Y2IrNi3 (space group R-3m) | DFT-PBEsol | elastic modulus C33 250.5 GPa | elastic modulus C44 59.14 GPa | Hill-averaged Poisson ratio 0.333 | speed of sound (longitudinal, polycrystalline) 4.863 km/s | transverse elastic wave velocity in the polycrystal 2.432 km/s | Debye temperature from elastic wave velocities 326.4 K
Ca2SrI6 (space group P-62m) | WC (remark: without LO-TO splitting) | maximum zone-center phonon frequency (no LO-TO splitting) 147 cm⁻¹
orthorhombic LaInO3 | DFT-PBEsol (remark: without LO-TO splitting) | maximum zone-center phonon frequency (no LO-TO splitting) 589 cm⁻¹
SiGe (space group P-3m1) | DFT-PBEsol | total energy per atom referenced to the zinc-blende (B3) structure 10.08 meV atom⁻¹
VTi3C4 (space group I4/mmm) | mBEEF | near-Fermi-level density of states (DOS, window half-width ≈ 0.2 eV) 0.296 states/eV per atom
Na2AgAuF4 (space group Pm) | DFT-HSE06 (remark: doubtful: it includes the strain energy of another functional's geometry) | E_f -1.7 eV/atom
γ-Si3N4, +1.5% strain applied along the [111] axis | PET-OMat-S (machine-learned potential) | volume per atom 9 Å³ per atom; vs experimental value: unstrained Si3N4 (P63/m): volume = 10.42 Å³/atom (diffraction)
ScAuO2 (space group P63/mmc), +1% biaxial (0001) strain at constant perpendicular cell length | PET-OMat-S (machine-learned potential) | total energy per atom referenced to zero strain 2.093 meV atom⁻¹ | avg. in-plane stress (+ = tension) 2.372 GPa
Pb3MgSe2Te2 (space group R3m) | PET-MAD-S 1.6 (machine-learned potential) | G_VRH 20.65 GPa | polycrystalline Young's modulus (Hill) 53.43 GPa | elastic modulus C11 67.70 GPa | elastic modulus C12 30.04 GPa | elastic modulus C13 32.75 GPa | elastic modulus C33 62.02 GPa
K2NaNbSe4 (space group I-42m) | DFT-HSE06 | E_f -1.2 eV/atom
CaO (space group P63/mmc) | DFT-HSE06 | computed bandgap energy 4.5 eV; vs experimental value: CaO (NaCl type, Fm-3m): band gap = 7.0 eV (approximate value)
Ti4TaIr3 (space group I4/mmm) | DFT-PBEsol | elastic modulus C33 363.8 GPa | elastic modulus C44 86.74 GPa | Hill-averaged Poisson ratio 0.341 | speed of sound (longitudinal, polycrystalline) 5.027 km/s | transverse elastic wave velocity in the polycrystal 2.466 km/s | Debye temperature from elastic wave velocities 335.0 K
NiCuAl2 (space group P3m1) | PBEsol+DMFT | largest lasting magnetic moment of any d shell in the paramagnetic regime 0.081 Bohr magnetons | highest instantaneous on-site magnetic moment of the d electrons 0.955 Bohr magnetons | quasiparticle mass enhancement 1.224
Z phase (TaCrN), +1.5% biaxial (001) strain at constant perpendicular cell length | DFT-PBEsol (remark: without LO-TO splitting) | maximum zone-center phonon frequency (no LO-TO splitting) 579 cm⁻¹
Rb2CaCl2I2 (space group I4/mmm), +1% (001) biaxial strain | GLLB-SC | computed bandgap energy 7.7 eV
KC2N2Br (space group C2/m) | AM05 | volume per atom 26 Å³ per atom